Calculated properties

tetragonal CrF2Sn2Te2 (space group P-4m2), +4.5% biaxial strain in the (001) plane | DFT-HSE06 (remark: not the ground state) | theoretical band gap 0.00 eV
tetragonal GeLi2MnSe4 (space group I-42m), spins 120° spiral | DFT-HSE06 | theoretical band gap 2.38 eV
rhombohedral Ag2Cl6Te (space group R3), R3 order with 33% unlike pairs | MN12-L (remark: doubtful: a label or description may not fit the structure that was computed) | theoretical band gap 1.35 eV
cubic AlIr7 (space group Fm-3m) | DFT-HSE06 | theoretical band gap 0.00 eV
tetragonal O4WZn (space group I4_1/a) | mBJ | theoretical band gap 3.55 eV
21H-SiC (space group P3m1) | DFT-PBEsol | theoretical band gap 1.50 eV; vs experiment: SiC (6H, P63mc): band gap 3.0 eV (300 K, indirect)
orthorhombic BrClH4Hg2N2 (space group Pmm2) | M11-L | theoretical band gap 2.79 eV
rock-salt CTa | GW (G0W0@PBEsol) | theoretical band gap 0.00 eV
TiMoReS6 (space group P3m1), at 4 GPa | rVV10 | theoretical band gap 0.00 eV
Mg3Hg2SeTe4 (space group R3m), -1% biaxial strain in the (0001) plane | DFT-PBEsol | theoretical band gap 0.38 eV
orthorhombic AlCu3Nb (space group Cmcm), +0.75% uniaxial strain along [001] | DFT-r2SCAN | theoretical band gap 0.00 eV
orthorhombic AgAu3La4 (space group Pmm2) | HSEsol+SOC | theoretical band gap 0.00 eV
monoclinic C22F14 (space group C2/m), at 2 GPa | rVV10 | theoretical band gap 2.05 eV; vs experiment: C22F14 (P21/c): optical gap 1.78 eV (film, spectroscopic ellipsometry)
cubic GeS2 (space group Fd-3m) | evGW0@PBEsol | theoretical band gap 1.11 eV; vs experiment: GeS2 (amorphous): optical gap 3.15 eV
hexagonal Ga2Ni4ScTa (space group P-6m2) | DFT-HSE06 | theoretical band gap 0.00 eV
tetragonal CdGeIn2P4 (space group I-42m) | DFT-HSE06 | theoretical band gap 1.54 eV
hexagonal Ag2Sr (space group P6/mmm) | PBEsol+D3(BJ) | theoretical band gap 0.00 eV
rhombohedral HgI2 (space group R-3m) | DFT (LDA) | theoretical band gap 0.93 eV; vs experiment: HgI2 (P42/nmc): band gap 2.15 eV (298 K, direct)
cubic CmO2 (space group Fm-3m), -1.5% biaxial strain in the (111) plane, other dimensions held | EV93 (remark: doubtful) | theoretical band gap 0.00 eV
rhombohedral ordered In0.2Ga0.8P0.2As0.8 (space group R3m) | DFT-r2SCAN | theoretical band gap 0.52 eV
Ti4Ge2SnPb (space group P2/m) | DFT-HSE06 | theoretical band gap 0.00 eV
monoclinic O3Pd5S5 (space group Cm), on the lattice of Ni5S5O3 | HSEsol | theoretical band gap 0.00 eV
rhombohedral Rb3SeTaTe3 (space group R3m), on the lattice of K3TaSeTe3 | DFT (LDA) | theoretical band gap 1.27 eV
cubic Bi3In4SbSn4 (space group P-43m), at 1.5 GPa | DFT-r2SCAN | theoretical band gap 0.00 eV
Sn2SbTe2Se (space group Pm) | DFT-HSE06 | theoretical band gap 0.00 eV
monoclinic AsLuO6Sr2 (space group C2/m), on the lattice of Sr2LuSbO6 | DFT-HSE06 | theoretical band gap 4.47 eV
rhombohedral LuNaTe2 (space group R-3m) | vdW-DF-C09 | theoretical band gap 1.05 eV
rhombohedral O6Pb2PtZn (space group R3), on the lattice of PtNiPb2O6 | DFT-HSE06 | theoretical band gap 0.71 eV
tetragonal BrCl3Cs2Sn (space group I4mm) | GW (G0W0@HSE06) | theoretical band gap 3.13 eV
HfPt3 (space group Pm-3m), on the lattice of CrPt3 | HSE12s | theoretical band gap 0.00 eV
tetragonal CaIn2S4 (space group I422) | DFT-HSE06 | theoretical band gap 3.09 eV; vs experiment: CaIn2S4 (Fd-3m): band gap 1.98 eV
trigonal HfS2Se4Ta2 (space group P3m1), +4.5% biaxial strain in the (0001) plane, other dimensions held | rev-vdW-DF2 | theoretical band gap 0.00 eV